Simulation summary

## C22H10Cl4N2 in P-1
r²SCAN+D3(BJ) results
volume: 12.1 Å³ per atom
measured: volume 12.57 Å³/atom (174 K, diffraction)

## orthorhombic MgIn2SiSn2 in #72, fixed MgIn2GaSn2 cell
DFT-PBEsol results
calculated band gap: 0.00 eV

## cubic W3Ga in #223
DFT (r2SCAN) results
density of states within about 0.2 eV of the Fermi level: 0.364 states/eV per atom

## orthorhombic PbHg2STe2 in #44, fixed PbCd2STe2 cell
DFT-PBEsol results
hole mass (harmonic mean over directions): 0.651 m_e

## NaAgI6 in P-1
AM05 results
remark: doubtful: it relaxed to a cell whose proportions differ from the given one's by over 8%
hole mass (harmonic mean over directions): 0.227 m_e

## monoclinic SnWS2Se2 in #6, at a pressure of 4 GPa
r²SCAN+SOC results
density of states within about 0.2 eV of the Fermi level: 0.235 states/eV per atom

## MgFeC2O6 in R-3
MACE-MPA-0 (machine-learned potential) results
shear modulus (Hill average): 46.08 GPa
Young's modulus (Hill average): 120.9 GPa
elastic constant C11: 207.0 GPa
elastic constant C12: 95.35 GPa
elastic constant C13: 60.44 GPa
elastic constant C33: 144.8 GPa

## Ir2C in Pnnm
hybrid DFT (HSE06) results
calculated band gap: 0.00 eV